Computed values

| crystal | symmetry | lab value | theory | remark | result |
|---|---|---|---|---|---|
| NiFeO₃ | R3, #146 | - | r²SCAN | - | largest atomic moment 3.70 μB; magnetisation 0.50 T; lead of parallel spins over the best other order -183 meV per magnetic atom |
| LaMn₂Au₄ | I4/mmm, #139 | - | r²SCAN | - | largest atomic moment 4.20 μB; magnetisation 0.00 T; size of the spin polarisation at Fermi level 0.0 %; lead of parallel spins over the best other order -159 meV per magnetic atom |
| Co₂(AsO₄)Cl | P2₁/m, #11 | - | r2SCAN+U | - | largest atomic moment 2.59 μB; magnetisation 0.00 T; lead of parallel spins over the best other order -13 meV per magnetic atom |
| CoRh | Pmma | - | PBEsol | - | largest atomic moment 1.62 μB; magnetisation 0.00 T; size of the spin polarisation at Fermi level 0.0 %; lead of parallel spins over the best other order -25 meV per magnetic atom |
| Lu₂Mn₂Si₂C | C2/m, #12 | - | r²SCAN | - | largest atomic moment 2.23 μB; magnetisation 0.00 T; size of the spin polarisation at Fermi level 0.0 %; lead of parallel spins over the best other order -79 meV per magnetic atom |
| BaOs₂O₆ | C2/m, #12 | - | r²SCAN | - | largest atomic moment 0.82 μB; magnetisation 0.00 T; lead of parallel spins over the best other order -173 meV per magnetic atom |
| AcCoBr | P3̄m1, #164 | - | r2SCAN+rVV10 | the magnetic order is undecided | largest atomic moment 1.73 μB; magnetisation 0.16 T; size of the spin polarisation at Fermi level 39 %; lead of parallel spins over the best other order 0.0 meV per magnetic atom |
| Na₂LiNbF₆ | P2₁/c, #14 | - | r²SCAN | - | largest atomic moment 0.99 μB; magnetisation 0.19 T; lead of parallel spins over the best other order 0.0 meV per magnetic atom |
| LiCrO₂ | R3m, #160 | LiCrO2 (R-3m): ordered moment 2.68 μB (for Cr, give or take 0.13) | r2SCAN+rVV10 | - | largest atomic moment 2.36 μB; magnetisation 0.00 T; lead of parallel spins over the best other order -79 meV per magnetic atom |
| K2AgCuCl6 | P21/c | - | r2SCAN+rVV10 | the magnetic order is undecided | largest atomic moment 0.09 μB; magnetisation 0.01 T; size of the spin polarisation at Fermi level 21 %; lead of parallel spins over the best other order 2 meV per magnetic atom |
| CaLaNi₁₀ | Immm, #71 | - | r²SCAN | - | largest atomic moment 0.56 μB; magnetisation 0.30 T; size of the spin polarisation at Fermi level 60 %; lead of parallel spins over the best other order 35 meV per magnetic atom |
| SrLaCuPtO6 | R3 | - | r²SCAN | - | largest atomic moment 0.85 μB; magnetisation 0.19 T; lead of parallel spins over the best other order 29 meV per magnetic atom |